Simulation summary

Cs$_2$AsPS$_6$ (space group Imm2); WC; modulus of rigidity (Hill average) 6.43 GPa; maximum zone-centre vibrational frequency of the computational cell 646.0 cm^-1
Mg$_3$La$_3$Pt$_2$Pd (space group P-62m); r2SCAN+SOC; heat of formation -0.85 eV/atom
Rb2Pt3S4 (space group Fmmm), O substituting for S, 1 in 16; r²SCAN; substitution energy 0.30 eV
CaPdMnGe$_2$ (space group I-4m2), (100) slab, 6.2 Å film; MS0 (remark: doubtful: it includes the strain energy of another functional's geometry); surface formation energy 1.23 J/m2
Ni$_6$Cu$_3$Sn$_2$Sb (space group P-3m1), (10-10) slab, 7.2 Å film; HSE06; calculated energy band gap 0.00 eV
YNiAu (space group P2$_1$/c), (001) slab, 13.7 Å film; r2SCAN+rVV10; calculated energy band gap 0.00 eV
Ti$_2$ZnSn (space group I4/mmm), $\mathrm{Zr_{Ti}}$ center, 1 in 18; TM (remark: doubtful: it includes the strain energy of another functional's geometry); substitution energy -0.02 eV
VCrIrSi (space group F-43m), (110) surface, 8.2 Å film; PBEsol; work function Φ 4.77 eV
HfTe$_5$ (hafnium pentatelluride) (space group Cm), two-dimensional structure, 2 layers; r2SCAN+rVV10; calculated minimum direct energy gap 0.668 eV [experimental value: bulk HfTe5 (Cmcm): band gap = 0.01 eV (single crystal, 15 K, ARPES)]
LaTiGe (space group P4/nmm); PBEsol; length of lattice vector a 4.118 Å; unit-cell parameter c 7.891 Å; density ρ 6.439 g/cm³; ⟨d$_{NN}$⟩ 2.819 Å; separation of the closest pair of atoms 2.680 Å [experimental value: a = 4.157 Å (powder X-ray diffraction)]
CaF2-type uranium dinitride, (111) slab, 12.1 Å film; LDA+SOC; calculated energy band gap 0.68 eV
Ca$_2$CdO$_3$ (space group Immm); PBEsol; m$_h$* (harmonic average over directions) 1.095 m_e; modulus of rigidity (Hill average) 66.16 GPa; E$_{VRH}$ 168.4 GPa; polycrystalline Poisson's ratio ν (Hill average) 0.272; polycrystalline longitudinal sound velocity 6.493 km/s
W$_2$TiSiC$_4$ (space group P3m1), $\mathrm{N_{C}}$ center (next to 4 W), 1 in 16; SG4 (remark: doubtful: the average over energy may be far from the value at the Fermi level itself, and can even change the other way); electronic density of states near the Fermi level (within about 0.4 eV) 0.408 states/eV per atom
Ti$_2$Sn$_3$S$_6$Se$_4$ (space group P-1), $\mathrm{Cl_{S}}$ center (next to 1 Ti), 1 in 12; rVV10; substitution energy -1.22 eV
ScHf$_2$Pt$_2$ (space group P4/mbm), $\mathrm{Mg_{Sc}}$ center, 1 in 6; HISS; electronic density of states near the Fermi level (within about 0.4 eV) 0.531 states/eV per atom
rocksalt titanium monocarbide (space group Fm-3m); r2SCAN+SOC; electronic density of states near the Fermi level (within about 0.4 eV) 0.132 states/eV per atom
GaAlAsSb (space group R3m), $\mathrm{Pb_{Ga}}$ center (next to 4 As), 1 in 8; PBEsol+D3 (remark: doubtful: it includes the strain energy of another functional's geometry); substitution energy 1.21 eV
TiSnS$_2$Se$_2$ (space group Cm), $\mathrm{P_{S}}$ center (site 3 of 3), 1 in 12; mBEEF; electronic density of states near the Fermi level (within about 0.4 eV) 0.272 states/eV per atom
MnCo$_4$Ga$_5$ (space group P4/mmm), (110) slab, 5.9 Å film; r²SCAN (remark: doubtful: the cell isn't fully relaxed); work function Φ 4.63 eV
Zr4NbZn3 (space group P4/mmm); optB88-vdW; heat of formation -0.18 eV/atom
K4Ag2SbBi (space group Amm2); r²SCAN; V/N 34.9 A^3/atom
Ba$_6$PdAg$_5$ (space group C2/m), $\mathrm{Va_{Ag}}$[0] center (next to 4 Ag, 8 Ba and 2 Pd), 36-atom cell, from the pure elements; PBEsol; formation energy E$_f$ 0.38 eV
SrZnSi (space group P6$_3$/mmc), (11-20) slab, 8.5 Å film; LDA; electron affinity χ 3.33 eV
Cd$_3$HgS$_4$ (space group P1); HSE12; calculated width of the largest electronic gap close to E$_F$ 1.994 eV; calculated gap between the highest occupied and lowest unoccupied levels 1.994 eV
Mo2SSeTe2, neutral Mo vacancy (next to 1 S, 2 Se and 3 Te) in a sheet, 36-atom cell; r²SCAN (remark: doubtful); electron affinity χ 4.81 eV
Ru3PdAl4 (space group Pmmm), neutral Pd-on-Al antisite (next to 6 Al, 2 Pd and 6 Ru), 32-atom cell; TM; electronic density of states near the Fermi level (within about 0.4 eV) 0.514 states/eV per atom
MgSc$_2$Hf (space group P4/mmm); r2SCAN+SOC (remark: doubtful: it includes the strain energy of another functional's geometry); heat of formation -0.04 eV/atom
Ir$_5$ZnAl$_4$ (space group P4/mmm), (110) slab, 8.4 Å film; HSE06 (remark: doubtful: it includes the strain energy of another functional's geometry); surface formation energy 2.47 J/m2
Ru3Ga2Al (space group Cmmm), (100) surface, 4.2 Å film; PBEsol; surface formation energy 2.29 J/m2
ZrTi$_3$Ge$_2$ (space group I4mm), (100) slab, 5.6 Å film; r²SCAN; ⟨d$_{NN}$⟩ 2.664 Å; height difference between the highest and lowest nuclei in the film 4.135 Å; separation of the closest pair of atoms 2.540 Å
Mg$_2$AgAuO$_4$ (space group Cmmm); MS0; electronic density of states near the Fermi level (within about 0.4 eV) 0.280 states/eV per atom; mixing energy relative to MgAgO$_2$ and MgAuO$_2$ in the Cmmm structure 7.012 meV/atom
BaSr$_2$Zn (space group P4mm), (110) slab, 8.5 Å film; PBEsol; work function Φ 2.61 eV